Simulation summary

Q: What does DFT-PBE give for TiTa (R-3m)?
A: The ΔE_f is 0.1 eV per atom.

Q: What does DFT-PBE give for trigonal AsIn2N (No. 156) (+1.5% (0001) biaxial strain, out-of-plane dimension fixed)?
A: The D(E) averaged from about 0.4 eV below to about 0.4 eV above E_F is 0.151 states/eV per atom, the ΔE vs. the undeformed cell is 3.902 meV per atom and the avg. in-plane stress (+ = tension) is 2.039 GPa.

Q: What does DFT (r2SCAN) give for MgZn4O5 (C2/m) (-1.5% biaxial strain in the (001) plane) (remark: without LO-TO splitting)?
A: The top zone-centre optical mode is 535 1/cm.

Q: What does PBEsol+D3(BJ) give for orthorhombic tellurium tetrafluoride (No. 19) (applied [001]–[010] shear of +1.5%)?
A: The hole effective mass (harmonic mean over directions) is 0.684 m₀.

Task: estimate the RPBE result for alpha-tantalum.
Answer: cell volume per atom 19 Å3/atom
As measured, it has a volume of 18.06 Å³/atom (diffraction).

Q: What does SevenNet-l3i5 (machine-learned potential) give for orthorhombic GaN3ScY (No. 44)?
A: The lowest q = 0 optical phonon frequency ν_opt (minus sign if imaginary) is -153.2 1/cm.

Task: estimate the PBE+D3(BJ) result for InGaSSe (P-6m2).
Answer: elastic modulus C13 12.38 GPa, elastic modulus C33 34.22 GPa, elastic modulus C44 8.66 GPa and Poisson's ratio (Hill) 0.269

Task: estimate the DFT-PBEsol result for Sn4Ge3C (P-43m) (remark: doubtful).
Answer: D(E) averaged from about 0.2 eV below to about 0.2 eV above E_F 0.121 states/eV per atom

Task: estimate the revTPSS result for tetragonal Mg2PdZn (No. 123) (remark: doubtful).
Answer: mean Fermi speed 9.656 10⁵ m/s

Task: estimate the PET-MAD-S 1.6 (machine-learned potential) result for hexagonal ordered TiSe0.5S0.5 (No. 187).
Answer: cell volume per atom 16 Å3/atom

Q: What does MACE-MPA-0 (machine-learned potential) give for tetragonal AgPd3 (No. 139)?
A: The cell volume per atom is 16 Å3/atom.

Q: What does DFT-PBE give for tetragonal BaF4Pd (No. 140)?
A: The CBM effective mass is 1.85 m₀.

Task: estimate the SCAN result for cubic CdCr6Ge (No. 200) (remark: doubtful: it includes the strain energy of another functional's geometry).
Answer: ΔE_f 0.2 eV per atom

Task: estimate the PET-MAD-S 1.6 (machine-learned potential) result for trigonal ordered Al0.5Ga0.5N (No. 156) ((11-20) biaxial strain, ε = -1%).
Answer: cell volume per atom 11 Å3/atom

Task: estimate the PBE0 result for zinc-blende aluminum nitride ((111) biaxial strain, ε = +2%).
Answer: calculated E_g (direct) 5.569 eV
Experimentally, AlN (F-43m) has a smallest direct gap of 5.93 eV (film, spectroscopic ellipsometry).

Task: estimate the PET-MAD-S 1.6 (machine-learned potential) result for Nb4AsP3 (Cc) (Cc order with 50% unlike pairs).
Answer: isotropic shear modulus μ (Hill approximation) 95.75 GPa, modulus of elasticity (Hill average) 241.0 GPa, largest normal-mode wavenumber at the simulation cell's Brillouin-zone center 379.1 1/cm and energy relative to the C2 ordering -1.204 meV per atom

Task: estimate the DFT-PBE result for orthorhombic CdO4PbZn (No. 51) (remark: doubtful).
Answer: isotropic shear modulus μ (Hill approximation) 39.33 GPa, modulus of elasticity (Hill average) 106.0 GPa, Poisson's ratio (Hill) 0.347, aggregate compressional wave velocity V_P 4.720 km/s, shear sound speed (polycrystalline) 2.284 km/s and θ_D from elastic constants 316.1 K

Task: estimate the DFT-PBE result for cuprite cuprous oxide.
Answer: lowest q = 0 optical phonon frequency ν_opt (minus sign if imaginary) 66.98 1/cm

Task: estimate the DFT (r2SCAN) result for SnGeHfSiO8 (Imm2).
Answer: CBM effective mass 0.33 m₀

Task: estimate the PET-MAD-S 1.6 (machine-learned potential) result for trigonal AlGaIn4N6 (No. 156).
Answer: isotropic shear modulus μ (Hill approximation) 67.46 GPa, modulus of elasticity (Hill average) 176.6 GPa, elastic modulus C11 244.9 GPa, elastic modulus C12 110.5 GPa, elastic modulus C13 95.80 GPa and elastic modulus C33 296.9 GPa

Task: estimate the DFT-PBE result for an ultrathin sheet of SSeSn (remark: doubtful).
Answer: IP 6.2 eV

Q: What does revPBE give for IrAgCdSn (P21)?
A: The D(E) averaged from about 0.2 eV below to about 0.2 eV above E_F is 0.244 states/eV per atom.

Q: What does DFT-PBEsol give for TiV4Si3 (I4/mcm)?
A: The ΔE_f is -0.6 eV per atom.

Task: estimate the DFT-PBEsol result for t-hafnium oxide ((110) biaxial strain, ε = +1%).
Answer: cell length a 3.563 Å, c-axis length 5.182 Å, ρ 10.63 g/cm^3, mean NN distance 2.057 Å, shortest center-to-vertex distance in the Hf coordination polyhedron 2.057 Å and distance from hafnium to the furthest atom in its first coordination sphere 2.057 Å
Experiment gives unstrained HfO2 (phase not stated) a density of 10.1 g/cm³.

Q: What does DFT (LDA) give for an ultrathin sheet of Se8SnTa3?
A: The D(E) averaged from about 0.2 eV below to about 0.2 eV above E_F is 0.412 states/eV per atom.

Q: What does PET-OMAD-S (machine-learned potential) give for trigonal ordered Ga0.5Al0.5As (No. 156)?
A: The cell volume per atom is 23 Å3/atom.

Q: What does DFT-PBEsol give for rhombohedral Al2BaO6Ti (No. 155)?
A: The ΔE_f is -2.8 eV per atom.

Task: estimate the DFT-PBE result for tetragonal HfO6Zr2 (No. 139) (at p = 3 GPa).
Answer: cell length a 3.597 Å, c-axis length 15.26 Å, ρ 7.688 g/cm^3, mean NN distance 2.200 Å, shortest center-to-vertex distance in the O coordination polyhedron 2.196 Å and distance from oxygen to the furthest atom in its first coordination sphere 2.207 Å

Q: What does DFT (r2SCAN) give for cubic platinum diantimonide (No. 205) (lattice fixed to that of AuSb2)?
A: The lowest q = 0 optical phonon frequency ν_opt (minus sign if imaginary) is 71.67 1/cm.

Task: estimate the SevenNet-l3i5 (machine-learned potential) result for orthorhombic ordered Ge0.375Si0.625 (No. 38) (-1.6% strain applied along the [010] axis).
Answer: lowest q = 0 optical phonon frequency ν_opt (minus sign if imaginary) 91.09 1/cm

Q: What does mBJ give for θ-alumina (-1% strain applied along the [001] axis)?
A: The CBM effective mass is 0.43 m₀.

Task: estimate the DFT-PBEsol result for monoclinic In2N4ScY (No. 10) (+1% strain applied along the [100] axis).
Answer: cell volume per atom 13 Å3/atom